At the PBE0 level, AgAlS<sub>2</sub> (R-3m, rhombohedral) shows a calculated E<sub>g</sub> of 3.32 eV. Experimentally, AgAlS2 (I-42d) has a band gap of 3.13 eV (single crystal, room-temperature gap).
According to hybrid DFT (HSE06), In2S (Cmcm) (-4.5% biaxial strain in the (001) plane) has a calculated E<sub>g</sub> of 0.00 eV.
According to hybrid DFT (HSE06), AlB2-type CrB<sub>2</sub> (P6/mmm, hexagonal) (biaxially strained by +2.25% in the (11-20) plane) has a calculated E<sub>g</sub> of 0.00 eV. In experiments on unstrained CrB2 (P6/mmm), the band gap is 0 eV (a metal, no gap).
At the hybrid DFT (HSE06) level, Y2NiZn (P4/mmm) (on the lattice of Y2AuZn) shows a calculated E<sub>g</sub> of 0.00 eV.
At the DFT-PBEsol level, Sr<sub>2</sub>Mo<sub>4</sub>Si<sub>3</sub>GeC<sub>2</sub> (I4mm, tetragonal) shows a calculated E<sub>g</sub> of 0.00 eV.
According to hybrid DFT (HSE06), Ga<sub>2</sub>AlAs<sub>3</sub> (P-3m1, trigonal) (in the unit cell of In<sub>2</sub>AlAs<sub>3</sub>) has a calculated E<sub>g</sub> of 0.00 eV.
At the rVV10 level, ZrVBr<sub>6</sub> (P-31m, trigonal) shows a calculated E<sub>g</sub> of 0.49 eV.
At the MN15-L level, Pb<sub>2</sub>Cd<sub>2</sub>S<sub>3</sub>Te (Cm, monoclinic) (+1.6% [010] uniaxial strain) shows a calculated E<sub>g</sub> of 1.17 eV.
At the HISS level, Zr<sub>2</sub>CoNi (P2<sub>1</sub>/m, monoclinic) (at 12 gigapascals) shows a calculated E<sub>g</sub> of 0.00 eV.
At the hybrid DFT (HSE06) level, SnCd<sub>3</sub>Te<sub>4</sub> (I-42m, tetragonal) shows a calculated E<sub>g</sub> of 1.24 eV.
At the LDA (VWN) level, orthorhombic SiS2 (Ibam) (-2.25% uniaxial strain along [010]) shows a calculated E<sub>g</sub> of 2.56 eV.
According to optB88-vdW, CaAg<sub>3</sub>Zn<sub>2</sub> (Cmmm, orthorhombic) has a calculated E<sub>g</sub> of 0.00 eV.
At the DFT (r2SCAN) level, TaNbCo<sub>2</sub>Si<sub>2</sub> (P-4m2, tetragonal) (biaxially strained by -0.75% in the (001) plane) shows a calculated E<sub>g</sub> of 1.19 eV.
At the DFT (r2SCAN) level, Ti6SnPb (Amm2) shows a calculated E<sub>g</sub> of 0.00 eV.
At the HISS level, Hg3ZnTe4 (Pm) shows a calculated E<sub>g</sub> of 0.76 eV.
At the hybrid DFT (HSE06) level, KCuO (I4/mmm, tetragonal) (biaxially strained by -3% in the (001) plane) shows a calculated E<sub>g</sub> of 2.91 eV.